Crystal	Space group	System	Functional	Remark	Result	measured
Y<sub>2</sub>As	P4/nmm, #129	-	rMS-RPBEl	-	calculated band gap 0.0 eV	-
Ca<sub>2</sub>TiRh<sub>3</sub>	R-3m, #166	biaxial ε<sub>∥</sub> = +1.2%, (11-20) plane	r2SCAN	-	strain normal to the (11-20) plane -0.977 %	-
Ta<sub>2</sub>FeZn	P4/mmm, #123	-	AM05	-	calculated band gap 0.0 eV	-
SrIrPd	Imma, #74	-	SevenNet-0 (machine-learned potential)	-	shear modulus (Hill average) 35.00 GPa; Young's modulus (Hill average) 95.18 GPa; Poisson's ratio (Hill average) 0.360; longitudinal speed of sound in a polycrystal 3.882 km/s; transverse speed of sound in a polycrystal 1.817 km/s; elastic Debye temperature 223.7 K	-
Ti2ZrMoS8	P2/m	-	rVV10	-	volume 20 Å³/atom	-
NaSbTe2	R3m	-	PET-OMat-S (machine-learned potential)	-	elastic constant C44 7.13 GPa; Poisson's ratio (Hill average) 0.327; longitudinal speed of sound in a polycrystal 2.995 km/s; transverse speed of sound in a polycrystal 1.519 km/s; elastic Debye temperature 158.2 K	-
Pd3Cu2	R-3m	-	HSE06	-	calculated band gap 0.0 eV	-
W<sub>5</sub>Mn<sub>3</sub>	P4/mmm, #123	-	vdW-DF-C09	-	density of states within about 0.2 eV of the Fermi level 1.251 states/eV per atom; spin polarisation near the Fermi level 48.75 %; largest spin moment on one atom 1.104 μB	-
zinc telluride	F-43m, #216	sheared by +2.25% between the [110] and [001] axes	MACE-MPA-0 (machine-learned potential)	-	energy relative to the unstrained cell 1.357 meV/atom; shear stress 0.646 GPa	-
CrAs<sub>2</sub>Se<sub>6</sub>	R3, #146	biaxial ε<sub>∥</sub> = +2.4%, (0001) plane	rev-vdW-DF2	-	lattice constant a 6.511 Å; lattice constant c 19.73 Å; density 4.647 g/cm³; mean distance to the nearest neighbour 2.429 Å; shortest distance from As to its first shell of neighbours 2.413 Å; longest distance from As to its first shell of neighbours 2.433 Å	-
rock-salt mercuric oxide	-	starting from the I4/mmm structure	LDA	-	volume 14 Å³/atom	HgO (Imm2): volume 16.13 Å³/atom (diffraction)
TiW<sub>3</sub>S<sub>4</sub>Se<sub>4</sub>	P3m1, #156	-	HSE06+D3(BJ)	-	formation energy -0.9 eV/atom	-
CClN	Pmmn, #59	under 1.5 GPa pressure	HSE06+D3	-	volume 18 Å³/atom	CClN (Pmmn) at ambient pressure: volume 21.63 Å³/atom (diffraction)
Bi<sub>2</sub>TeO<sub>6</sub>	Cmce, #64	-	r2SCAN	-	lattice constant a 5.383 Å; lattice constant b 16.64 Å; lattice constant c 5.387 Å; density 8.829 g/cm³; mean distance to the nearest neighbour 2.058 Å; shortest distance from O to its first shell of neighbours 1.870 Å	-
Ba<sub>2</sub>Lu<sub>2</sub>O<sub>5</sub>	Ima2, #46	-	r2SCAN	-	electron effective mass 0.52 m_e	-
MgCu<sub>2</sub>SiS<sub>2</sub>TeSe	Cm, #8	Cm configuration, 50% heteroatomic pairs	r2SCAN	-	formation energy -0.5 eV/atom	-
AuAg<sub>2</sub>SnBi	P3m1, #156	-	PBEsol	-	density of states within about 0.2 eV of the Fermi level 0.455 states/eV per atom; elastic constant C11 72.60 GPa; elastic constant C12 62.31 GPa; elastic constant C13 70.94 GPa; elastic constant C33 93.43 GPa; elastic constant C44 38.71 GPa	-
Co<sub>2</sub>Ga<sub>2</sub>Se<sub>5</sub>	P-3m1, #164	-	rVV10	without LO-TO splitting	highest zone-center phonon 277 cm-1	-
Ru2AgCu4	R3m	-	PBEsol	-	density of states within about 0.2 eV of the Fermi level 0.849 states/eV per atom	-
TaCu<sub>2</sub>Al	P4/mmm, #123	-	PET-OMat-S (machine-learned potential)	-	elastic constant C44 120.0 GPa; Poisson's ratio (Hill average) 0.314; longitudinal speed of sound in a polycrystal 4.889 km/s; transverse speed of sound in a polycrystal 2.548 km/s; elastic Debye temperature 352.1 K	-
MnCo<sub>3</sub>	P4/mmm, #123	-	rVV10+SOC	-	magnetic moment 1.8 μB/atom	Co0.75Mn0.25 (alloy, Fm-3m): saturation moment per atom 0.5 μB (magnetisation)
MnCu<sub>4</sub>S<sub>5</sub>	I-4, #82	biaxial ε<sub>∥</sub> = -1%, (001) plane	HSE06	-	calculated band gap 0.0 eV	-
NaHgF<sub>3</sub>	R3c, #161	-	BLYP+U	-	electron effective mass 0.50 m_e	-
vacancy-ordered double perovskite Rb2SeBr6	Fm-3m	+2.4% uniaxial strain along [111]	PBEsol	-	volume 32 Å³/atom	-